{"compound": "Ca-Zn-Ga compound CaZnGa6", "space_group": "P4/mmm, no. 123", "method": "r2SCAN", "particle elongation (Gibbs–Wulff construction)": 1.23, "flatness of the equilibrium crystal habit": 1, "Wulff area fraction of the main facet family [%]": 37, "area-averaged γ of the equilibrium crystal shape (ECS) [J/m²]": 0.70, "E_form (5 nm NP) [eV atom⁻¹]": -0.149, "particle sphericity from the Wulff construction": 0.95}
{"compound": "Ni3Cu2Al", "space_group": "P-3m1", "method": "r2SCAN", "calculated bandgap [eV]": 0.00}
{"compound": "Li-Au-Ga compound LiAu3Ga3", "space_group": "R-3, no. 148", "system": "(10-10) facet", "method": "r2SCAN", "E_surf [J/m²]": 0.77}
{"compound": "YZnAsO", "space_group": "P4/nmm, no. 129", "method": "r2SCAN", "m_h* along the heaviest direction [m_e]": 1.92, "splitting between the top two valence bands at the VBM [eV]": 0.68, "smallest energy separation to the next band among states near the valence band maximum [eV]": 0.00, "energy separation between the VBM and the opposite-spin valence band edge [eV]": 0.00}
{"compound": "strontium gadolinium beryllium oxide (SrGd2BeO5)", "space_group": "Pna21, no. 33", "system": "ion: Cu, by: interstitial, directions: 1", "method": "a search for hops corrected in HSE06 (with a learned potential, which alone relaxed some or all structures)", "remark": "here with no correction for the supercell's size", "HSE06-calculated migration energy E_m of Cu_i along the easiest route [eV]": 0.903}
{"compound": "Zr-Co-In compound Zr6CoIn2", "space_group": "P-62m, no. 189", "method": "r2SCAN", "average energy of a set of vacancies [eV]": 2.14}
{"compound": "V-Ni-Al compound VNiAl", "space_group": "P4mm, no. 99", "system": "(110) facet, slab: large", "method": "the study of adsorption in BEEF-vdW (on RPBE's structures)", "BEEF-vdW error estimate for E_ads(H) [eV]": 0.11, "standard deviation σ_BEEF of the binding energy of adsorbed OH [eV]": 0.27, "BEEF-vdW ensemble spread of the difference between the H* and OH* binding energies [eV]": 0.21}
{"compound": "(100)-oriented Na3ZrNbSi3O12 surface", "space_group": "Cc, no. 9", "method": "r²SCAN+rVV10", "E_surf [J/m²]": 1.14}
{"compound": "barium silver indium oxide (Ba2AgInO4)", "space_group": "P4/mmm, no. 123", "method": "HSE06", "calculated smallest direct band-gap energy E_g,dir [eV]": 3.20}
{"compound": "lead cadmium iodide (Pb2CdI6)", "space_group": "P-31m, no. 162", "method": "r²SCAN+rVV10", "V/N [A^3/atom]": 40.6}
{"compound": "TlPd3O4", "space_group": "Fm-3m", "method": "r2SCAN", "high-frequency dielectric constant ε_∞ (r2SCAN)": 10.70}
{"compound": "cadmium antimonide (CdSb2)", "space_group": "I4122, no. 98", "method": "HSE06", "calculated smallest direct band-gap energy E_g,dir [eV]": 0.75}
{"compound": "Sc-Pt-Ag compound Sc6Pt5Ag", "space_group": "Immm, no. 71", "system": "(123) facet", "method": "r2SCAN", "electron work function [eV]": 3.61}
{"compound": "sodium tetrabromogallate", "space_group": "Pnma, no. 62", "system": "H interstitial defect", "method": "r²SCAN+rVV10, against HSE06's band edges", "deepest defect level measured from the nearest band edge [eV]": 2.09, "donor level below the CBM [eV]": 2.09, "acceptor ionization energy ΔE_A from the valence band edge [eV]": 2.69, "formation energy of H_i⁺ at the VBM [eV]": -0.39}
{"compound": "Na2PbI4", "space_group": "Cmmm", "method": "r²SCAN+rVV10", "total magnetic moment per atom [Bohr magnetons per atom]": 0.00}
{"compound": "C15 LaRu2", "method": "PBEsol", "V/N [A^3/atom]": 18.3, "observed": "volume = 19.05 Å³/atom (diffraction)"}
{"compound": "Lu-Zn compound Lu2Zn17", "space_group": "R-3m, no. 166", "method": "r2SCAN", "total magnetic moment per atom [Bohr magnetons per atom]": 0.00}
{"compound": "bismuth aluminum sulfide (BiAl2S4)", "space_group": "P4/nnc, no. 126", "method": "r2SCAN", "ΔH_f [eV atom⁻¹]": -1.03}
{"compound": "calcium zinc nitride (CaZn2N2)", "space_group": "P-3m1, no. 164", "method": "HSE06", "total magnetic moment per atom [Bohr magnetons per atom]": 0.00}
{"compound": "Nb4Ru", "space_group": "R-3m", "system": "(01-15) surface", "method": "r2SCAN", "electron work function [eV]": 4.42}
{"compound": "zinc indium tin phosphide (ZnIn2SnP4)", "space_group": "I-42m, no. 121", "system": "F replacing P", "method": "the study of a defect in HSE06 (with r²SCAN's lattice and size correction)", "donor ionisation energy E_C − E_D calculated with HSE06 [eV]": 0.95, "distance of the deepest charge transition level from the closer band edge, calculated with HSE06 [eV]": 0.54}
{"compound": "rubidium tetraselenotungstate", "space_group": "Pnma, no. 62", "method": "r²SCAN+rVV10", "V/N [A^3/atom]": 33.0}
{"compound": "lanthanum rhodium phosphide (La2Rh6P)", "space_group": "Fm-3m, no. 225", "method": "r2SCAN", "V/N [A^3/atom]": 17.2}
{"compound": "holmium copper germanide (Ho3Cu4Ge4)", "space_group": "Immm, no. 71", "method": "r2SCAN", "particle elongation (Gibbs–Wulff construction)": 1.05, "flatness of the equilibrium crystal habit": 1.13, "Wulff area fraction of the main facet family [%]": 36, "area-averaged γ of the equilibrium crystal shape (ECS) [J/m²]": 1.40, "E_form (5 nm NP) [eV atom⁻¹]": -0.508, "particle sphericity from the Wulff construction": 0.95}
{"compound": "Ni-Cu-Zn compound NiCu2Zn", "space_group": "P4/mmm, no. 123", "method": "r2SCAN", "ΔH_f [eV atom⁻¹]": -0.12}
{"compound": "ZnMnSi2O6", "space_group": "P21/c, no. 14", "method": "r²SCAN+U", "bulk modulus B_0 [GPa]": 99}
{"compound": "(010)-oriented orthorhombic perovskite strontium stannate surface", "space_group": "Pnma, no. 62", "method": "r²SCAN+rVV10", "remark": "from the mean of two faces 1.8 eV apart; about 1.9 eV more on a face of like energy", "semi-local DFT electron affinity (EA) [eV]": 2.67, "E_vac − E_VBM (semilocal DFT) [eV]": 5.38, "observed": "SrSnO3 (Pnma): ionisation energy = 7.923 eV (film, 11 nm, in situ UPS)"}
{"compound": "monoclinic nickel diphosphide", "method": "r²SCAN+rVV10", "modulus of rigidity (G) [GPa]": 77, "elastic modulus [GPa]": 192}
{"compound": "C2N2S", "space_group": "Cmce, no. 64", "method": "r²SCAN+rVV10", "total magnetic moment per atom [Bohr magnetons per atom]": 0.00}
{"compound": "Y-Pt-Bi compound Y5Pt2Bi", "space_group": "I4/mcm, no. 140", "system": "(001) facet", "method": "r2SCAN", "electron work function [eV]": 3.70}
{"compound": "Ti6ZnSb", "space_group": "Pm-3", "system": "(100) surface", "method": "r2SCAN", "E_surf [J/m²]": 1.69}
{"compound": "(001)-oriented Hg4SiSe6 surface", "space_group": "Cc, no. 9", "method": "r²SCAN+rVV10", "E_surf [J/m²]": 0.36}